Computed values

PET-OMat-S (machine-learned potential) gives K<sub>2</sub>SrMnV<sub>2</sub>O<sub>8</sub> in P-3m1 a lowest optical-branch frequency at the BZ center (negative for an imaginary mode) of -79.58 1/cm.
HSE06+D3 predicts that C16H16N2S4 in P-1 (at 4 GPa) has an atomic volume of 8.9 Å3/atom.
HSE06 gives In<sub>2</sub>GaAs<sub>3</sub> in C2/m (at 2 GPa) a calculated electronic band gap of 0.00 eV.
r2SCAN gives TaNbRh<sub>6</sub> in P4/mmm an E<sub>f</sub> of -0.61 eV atom⁻¹.
r2SCAN predicts that Sc4TeS2 in Cmcm (+1.5% biaxial strain in the (010) plane) has an atomic volume of 20.7 Å3/atom.
OFR2 predicts that Cr2HfZr2S8 in C2/m has a magnetization M of 0.46 μ_B/atom.
HSE06 predicts that Ca<sub>3</sub>Ga<sub>2</sub>O<sub>6</sub> in I4/mmm has a calculated direct band gap of 4.117 eV and a median photon energy of the optical transitions of 10.35 eV.
HISS predicts that Pb2Sn2SeS3 in Cmmm (-0.5% uniaxial strain along [001]) has an atomic volume of 25.9 Å3/atom.
PET-MAD-S 1.6 (machine-learned potential) gives Zn<sub>3</sub>Hg<sub>5</sub>Se<sub>4</sub>Te<sub>4</sub> in Cm (Cm order with 58% unlike pairs) an E<sub>f</sub> of -0.39 eV atom⁻¹.
rSCAN predicts that Cr<sub>4</sub>WC<sub>4</sub>N in R-3m (remark: doubtful: it includes the strain energy of another functional's geometry) has an E<sub>f</sub> of -0.05 eV atom⁻¹.
HSE06 predicts that AgBiS2 in R-3m has a calculated electronic band gap of 1.13 eV. As measured, AgBiS2 (cubic distorted rocksalt, Fm-3m) has an optical gap of 0.9 eV (bulk).
r2SCAN gives orthorhombic barium disilicide in Pnma (at 6 GPa) a length of lattice vector a of 8.572 Å, a unit-cell edge length b of 6.487 Å, a lattice parameter c of 11.12 Å, a mass density of 4.157 g/cm³, an average distance from each atom to its closest neighbor of 2.665 Å and a min. Ba–1NN distance of 3.260 Å. When BaSi2 (Pnma) is measured, a = 8.92, b = 6.75, c = 11.57 Å (diffraction, on the paper's own axes). When BaSi2 (orthorhombic BaSi2 type, Pnma) at ambient pressure is measured, the density is 3.68 g/cm³.
PBEsol predicts that bcc vanadium (+1.5% uniaxial strain along [111]) has a density of states within about 0.2 eV of the Fermi energy of 1.749 states/eV per atom, a mean magnitude of the group velocity on the Fermi surface of 4.031 10⁵ m/s, an energy relative to the unstrained structure of 0.115 meV/atom and an axial stress under uniaxial loading (tensile positive) of 0.815 GPa.
r2SCAN gives Ru<sub>6</sub>Al in R-3 (on the lattice of Cu6Al) an average distance from each atom to its closest neighbor of 2.405 Å and an average nearest-neighbor distance at the 14-coordinate Ru site of 2.677 Å.
PET-OMat-S (machine-learned potential) gives Nb<sub>2</sub>WIrO<sub>8</sub> in Imm2 a lowest optical-branch frequency at the BZ center (negative for an imaginary mode) of 118.4 1/cm.
r2SCAN predicts that Ti<sub>6</sub>Si<sub>2</sub>BC in C2/m (+2% biaxial strain in the (001) plane) has a calculated electronic band gap of 0.00 eV.
M05 predicts that PbZn<sub>3</sub>SSe<sub>3</sub> in P3m1 has a calculated electronic band gap of 2.34 eV.
N12-SX gives InTlF6 in R-3 (remark: doubtful) a hole conductivity effective mass (directional harmonic mean) of 1.242 m_e.
optB88-vdW predicts that CsTl<sub>2</sub>TaSe<sub>4</sub> in I-42m has an atomic volume of 34.7 Å3/atom.
BLYP predicts that Nb3Pt4 in I4/mmm has a calculated electronic band gap of 0.00 eV.
r2SCAN gives Sb<sub>3</sub>AuO<sub>6</sub> in P2/m (remark: doubtful: it includes the strain energy of another functional's geometry) an E<sub>f</sub> of -0.97 eV atom⁻¹.
PBEsol predicts that AuAlSiSe<sub>4</sub> in I-4 has an elastic Debye temperature θ<sub>D</sub> of 231.0 K.
PBEsol predicts that Gd<sub>6</sub>GeTe<sub>3</sub>Se<sub>2</sub> in C2/m (remark: not the ground state) has an incompressibility of 66 GPa.
r2SCAN gives MnRu<sub>4</sub>Ge<sub>3</sub> in I4/mmm an E<sub>f</sub> of -0.26 eV atom⁻¹.